We ran PET-MAD-S 1.6 (machine-learned potential) on Ga<sub>2</sub>InP<sub>2</sub>Sb (P3m1, trigonal) and found that its elastic stiffness c44 is 28.60 GPa.

When MoCr<sub>2</sub>O<sub>9</sub> (P-3m1, trigonal) is calculated with PBEsol, the mean density of states in a window of roughly ±0.4 eV centred on E<sub>F</sub> is 0.498 states/eV per atom.

We ran RPBE on SnZrBa<sub>2</sub>O<sub>6</sub> (Fm-3m, cubic) and found that its computed minimum direct band gap is 3.670 eV. Experiment gives BaZr0.5Sn0.5O3 (alloy, Pm-3m) a band gap of 4.2 eV (UV-vis diffuse reflectance at room temperature).

When AuPS<sub>4</sub> (I-4, tetragonal) is calculated with PET-OMAD-S (machine-learned potential) (remark: doubtful: it relaxed to a cell whose proportions differ from the given one's by over 8%), the isotropic shear modulus μ (Hill approximation) is 16.81 GPa, the isotropic Young's modulus in the Voigt–Reuss–Hill (VRH) scheme is 41.23 GPa, the elastic stiffness c11 is 63.45 GPa, the elastic stiffness c12 is 0.37 GPa, the elastic stiffness c13 is 20.50 GPa and the elastic stiffness c33 is 25.70 GPa.